compound & space group & case & measured & theory & remark & result \\
\hline
SrGeN$_2$O$_8$ & C2/m, monoclinic & - & - & DFT-PBEsol & doubtful & harmonic average of the effective mass of holes over crystal directions 2.010 m0 \\
Ir$_7$NiTa$_4$ & C2/m, monoclinic & +2% biaxial strain in the (001) plane, other dimensions held & - & OFR2 & - & N(E) within ~0.4 eV of E$_F$ 0.602 states/eV per atom \\
RuO$_4$ & I$\bar{4}$2m, tetragonal & at 6 GPa & RuO4 (monoclinic, C2/c) at ambient pressure: density 3.29 g/cm³ (relative density) & HSE06+D3 & - & lattice constant a 4.084 Å; unit-cell edge length c 7.642 Å; crystallographic density D$_x$ 4.301 g/cm^3; mean nearest-neighbour distance 1.665 Å \\
ZnCd$_4$Se$_2$Te$_3$ & R3m, rhombohedral & - & - & PET-MAD-S 1.6+D3(BJ) (machine-learned potential) & - & C$_{44}$ 12.32 GPa; Poisson's ratio (Hill) 0.347; longitudinal acoustic velocity (polycrystalline average) 3.374 km s⁻¹; speed of sound (shear waves, polycrystal) 1.633 km s⁻¹; Debye characteristic temperature from elastic data 174.5 K \\
BeZn2OTe2 & P63mc & - & - & DFT-PBEsol & - & ΔH$_f$ -0.62 eV/atom \\
Mn$_3$Ta$_2$Si & R$\bar{3}$m, rhombohedral & - & - & OFR2 & - & ΔH$_f$ -0.45 eV/atom \\
CuSiSO$_2$ & Pmc2$_1$, orthorhombic & at 4 GPa & - & MS-B86bl & - & computed E$_g$ 0.00 eV \\
CuIr$_2$Mg$_6$ & P$\bar{3}$m1, trigonal & - & - & DFT-PBEsol & - & ΔH$_f$ -0.19 eV/atom \\
WCdN$_2$ & P6$_3$/mmc, hexagonal & - & - & DFT-r2SCAN & - & N(E) within ~0.2 eV of E$_F$ 0.114 states/eV per atom \\
Cr$_5$W$_3$ & P4/mmm, tetragonal & - & - & HISS+SOC & - & N(E) within ~0.2 eV of E$_F$ 0.295 states/eV per atom \\
BaSn2S3 & I4/mmm & - & - & DFT-PBEsol & doubtful: the gap is so narrow that the bands may be inverted & electron effective mass 0.11 m0 \\
AlPd$_2$Y & P6$_3$/mmc, hexagonal & +3.38% shear strain between [11-20] and [1-100] & - & r2SCAN+SOC & - & N(E) within ~0.2 eV of E$_F$ 0.547 states/eV per atom; strain energy 2.062 meV per atom; tangential stress 1.133 GPa \\
GaW$_2$P & P4mm, tetragonal & on the lattice of W2SiP & - & HSEsol & - & N(E) within ~0.2 eV of E$_F$ 0.210 states/eV per atom; ⟨v$_F$⟩ 3.928 10⁵ m/s \\
Ga4AlN5 & I-4 & - & Al0.2Ga0.8N (alloy, P63mc): band gap 3.81 eV (film, photoluminescence peak) & mTASK & - & computed E$_g$ 3.25 eV \\
SnZn$_2$GeN$_4$ & I$\bar{4}$, tetragonal & +0.5% uniaxial strain along [001] & - & DFT-r2SCAN & - & average strain perpendicular to the loading direction -0.191 % \\
LuAcTe$_3$ & Cmcm, orthorhombic & - & - & DFT-HSE06 & - & volume per atom 34.4 Å³ per atom \\
CuScSe$_2$ & P$\bar{4}$2$_1$m, tetragonal & - & - & DFT-r2SCAN & - & harmonic average of the effective mass of holes over crystal directions 0.686 m0 \\
K$_2$Rb$_2$SeS & Pmn2$_1$, orthorhombic & - & - & MACE-MPA-0 (machine-learned potential) & - & G$_{Hill}$ 9.13 GPa; modulus of elasticity (Hill average) 23.37 GPa; ω$_{max}$(Γ) of the simulation cell 180.0 cm⁻¹; RbKS–RbKSe mixing energy (Pnma endmembers as reference) 3.927 meV per atom; Poisson's ratio (Hill) 0.280; longitudinal acoustic velocity (polycrystalline average) 3.236 km s⁻¹ \\
Rh$_2$FeZr$_3$ & P4/mmm, tetragonal & - & - & DFT (LDA) & doubtful: it includes the strain energy of another functional's geometry & ΔH$_f$ -0.57 eV/atom \\
CuSrO$_6$I & P312, trigonal & +0.75% uniaxial strain along [1-100] & - & DFT-HSE06 & - & volume per atom 13.6 Å³ per atom \\
Sc$_6$SiGe$_2$Se$_3$ & C2/m, monoclinic & - & - & LAK & - & N(E) within ~0.4 eV of E$_F$ 0.202 states/eV per atom \\
SnCdLiNaS$_3$Se & P1, triclinic & - & - & DFT-PBEsol & - & G$_{Hill}$ 10.45 GPa; modulus of elasticity (Hill average) 28.58 GPa; ω$_{max}$(Γ) of the simulation cell 343.6 cm⁻¹; Li$_2$CdSnS$_3$Se–Na$_2$CdSnS$_3$Se mixing energy (Cm endmembers as reference) 10.37 meV per atom; Poisson's ratio (Hill) 0.367; longitudinal acoustic velocity (polycrystalline average) 3.718 km s⁻¹ \\
Al$_6$Co$_4$NbTa & I4/mmm, tetragonal & -1% biaxial strain in the (100) plane & - & r2SCAN+SOC & - & volume per atom 12.8 Å³ per atom \\
Ni$_3$PdSi$_4$ & Amm2, orthorhombic & +2% biaxial strain in the (100) plane, other dimensions held & - & DFT-r2SCAN & - & mean nearest-neighbour distance 2.372 Å; minimum first-shell distance around Si 2.359 Å; first-shell Si bond distance (max.) 2.957 Å \\